DFT results

formula; symmetry; case; method; remark; result; observed
fct CoPt; -; (110) surface, d_slab = 9.4 Å; PBE; -; electron work function 4.9 eV; -
GaAl2As3; -; (100) thin film, approximately 8 Å thick, {110} in cubic notation, with phosphorus replacing the outermost arsenic; HSE06@PBE; -; calculated E_g 1.9 eV; -
monoclinic WMoS3Se; Cm; -; PBEsol; -; calculated E_g 0.8 eV; -
rhombohedral ZnSiN2; R3m; (11-20) surface, d_slab = 6.1 Å; HSE06@PBE; -; E_vac − E_CBM 3.9 eV; -
rock-salt AgCl; -; point defect Vac_Ag (q = 0), 32-atom cell, Ag-rich growth conditions; PET-OMat-S (machine-learned potential); -; formation energy E_f 0.1 eV; -
CuPt-ordered Ga2PAs; -; (11-20) surface, d_slab = 8.0 Å; PBE; -; "⟨d_NN⟩ 2.388 Å; separation of the film's two opposite outermost atomic planes 6.663 Å; separation of the closest pair of atoms 2.351 Å"; -
trigonal InGaPAs; P3m1; point defect Ga_In (q = 0), supercell of 36 atoms; HSE06; -; "calculated maximum gap around the Fermi energy 1.031 eV; calculated HOMO-LUMO gap 1.031 eV"; -
Hf2ZrSeS5; -; 2D slab; HSE03; -; VBM depth below vacuum 6.6 eV; -
Zn3InAl6; P1; -; MACE-MPA-0 (machine-learned potential); -; V/N 17 Å³/atom; -
Ge; -; -; PBE; doubtful; density of states within about 0.2 eV of the Fermi energy 0.015 states/eV per atom; -
tetragonal TlInSe2; -; point defect Tl_In (q = 0), supercell of 32 atoms; PBEsol; -; "average outward breathing displacement of the defect's nearest neighbours 0.072 Å; largest host-atom relaxation distance 0.078 Å"; -
hexagonal LuAuGe; P63mc; -; LDA; -; V/N 19 Å³/atom; volume = 19.68 Å³/atom (diffraction)
trigonal TiSSe; P3m1; 2D slab, 2 layers thick; PBE+D3(BJ); -; "⟨d_NN⟩ 2.452 Å; vertical height h between the lowest and highest atoms 8.785 Å; mean layer spacing 5.787 Å"; -
hexagonal CaHgP; P-62m; -; PET-OMAD-S (machine-learned potential); -; largest normal-mode wavenumber at the simulation cell's Brillouin-zone center 208.6 cm^-1; -
orthorhombic AlGa3P2As2; Fmm2; -; GFN1-xTB (tight binding); -; E_mix (ref. Al2PAs and Ga2PAs, both P-4m2) -29.90 meV atom⁻¹; -
LaTe3; -; point defect Sb_Te (4-fold site) in a sheet, 1-in-24 replacement; LDA; -; density of states within about 0.4 eV of the Fermi energy 0.657 states/eV per atom; -